crystal; symmetry; system; observed; theory; remark; result
monoclinic ordered Ba0.5Sr0.5SnTe2; P2/m, #10; -; -; evGW0@r²SCAN; -; theoretical bandgap 1.79 eV
rhombohedral ordered Ga0.25Al0.75N; R-3m, #166; uniaxial [1-100] strain of -0.75%; -; PET-OMat-S (machine-learned potential); -; "direction-averaged lattice contribution to the thermal conductivity at 300 K 15.89 W/mK; lattice thermal conductivity perpendicular to the c axis at 300 K 19.25 W/mK; κph ∥ c at 300 K 9.195 W/mK; lattice thermal conductivity (κxx + κyy + κzz)/3 at 300 K with one isotope per element 15.96 W/mK"
orthorhombic ordered BaS0.25Se0.75; Cmmm, #65; -; -; DFT (PBEsol); -; static k value 14.2
In4BAs4Sb; R3m; -; -; HSE06 hybrid DFT; doubtful; theoretical bandgap 0.31 eV
rhombohedral LiCN; R3m, #160; -; -; evGW0@PBEsol; -; theoretical bandgap 8.92 eV
K2NiF4-type Ca2SiO4; I4/mmm; +2% biaxial strain in the (100) plane; unstrained Ca2SiO4 (P21/c): volume = 14.02 Å³/atom (298 K, diffraction); PBE0; -; cell volume per atom 10.8 Å³ per atom
trigonal ordered Ga0.625Sc0.375N; P3m1, #156; with the lattice vectors of Ga5Al3N8; -; GW (G0W0 from r²SCAN); -; theoretical direct gap Eg,dir 4.340 eV
CoPt2Ni; P4/mmm; -; -; MACE-MPA-0 (machine-learned potential); -; formation energy from the elements -0.08 eV atom⁻¹
AgIn2; Fm-3m; -; -; BEEF-vdW; without LO-TO splitting; highest optical phonon frequency at Γ 110 cm⁻¹
CaIn2PbI3Br3; P1; -; -; r2SCAN meta-GGA; -; cell volume per atom 40.8 Å³ per atom
tetragonal Pt5ZnSe; P4/mmm, #123; -; -; SevenNet-l3i5 (machine-learned potential); -; "c44 40.36 GPa; Poisson's ratio (Hill) 0.391; polycrystalline longitudinal elastic wave velocity vl 3.795 km s⁻¹; shear sound speed (polycrystalline) 1.607 km s⁻¹; Debye temperature from elastic wave velocities 213.4 K"
cubic CrIr3; Pm-3m, #221; biaxially strained by -1.5% in the (110) plane; -; r²SCAN+SOC; -; net spin moment 0.35 Bohr magnetons per atom
TiNbGe2Si2; F222; -; -; PET-MAD-S 1.6 (machine-learned potential); -; "Voigt–Reuss–Hill shear modulus 106.7 GPa; Young's modulus (Voigt–Reuss–Hill average) 254.7 GPa; Poisson's ratio (Hill) 0.194; polycrystalline longitudinal elastic wave velocity vl 6.694 km s⁻¹; shear sound speed (polycrystalline) 4.126 km s⁻¹; Debye temperature from elastic wave velocities 548.1 K"
orthorhombic ordered Mg0.2Hg0.8Se0.2Te0.8; Imm2, #44; at 4 GPa; -; LC-ωPBE; -; cell volume per atom 29.8 Å³ per atom
tetragonal HfTiZnIn; P4mm, #99; biaxially strained by -1.2% in the (001) plane; -; DFT-LDA; -; "electronic density of states near the Fermi level (within about 0.2 eV) 0.867 states/eV per atom; Fermi-surface average of vF 2.980 10⁵ m/s; strain energy 3.061 meV per atom; mean biaxial stress (tension positive) -2.273 GPa"
trigonal TiW2Mo2C5; P3m1, #156; -; -; MACE-MPA-0 (machine-learned potential); -; cell volume per atom 10.4 Å³ per atom
CsK2InCl6; R-3; -; -; PET-OMAD-S (machine-learned potential); -; "Voigt–Reuss–Hill shear modulus 5.49 GPa; Young's modulus (Voigt–Reuss–Hill average) 14.66 GPa; c11 25.96 GPa; c12 13.39 GPa; c13 9.87 GPa; c33 18.96 GPa"
NaLiSe; F-43m; -; -; PET-OMAD-S+D3(BJ) (machine-learned potential); -; cell volume per atom 20.9 Å³ per atom
tetragonal ordered ZnSn0.5Si0.5N2; I-4, #82; -; -; r²SCAN+D3(BJ); -; effective mass of electrons 0.21 m₀
hexagonal Ti2NiPdGa2; P-6m2, #187; at 12 GPa; -; r2SCAN meta-GGA; without LO-TO splitting; highest optical phonon frequency at Γ 345 cm⁻¹
tetragonal Y2ScGaN; P4/mmm, #123; -; -; PET-MAD-S 1.6 (machine-learned potential); without LO-TO splitting; highest optical phonon frequency at Γ 434 cm⁻¹
tetragonal TiAuSi2; P4/mmm, #123; -; -; SevenNet-0 (machine-learned potential); doubtful: it relaxed to a cell whose proportions differ from the given one's by over 8%; incompressibility 123 GPa
Na3Ca3AsSb2; P-62m; -; -; WC; -; theoretical direct gap Eg,dir 1.121 eV
MgCd2SSe2; P3m1; -; -; PBE0; -; theoretical bandgap 1.76 eV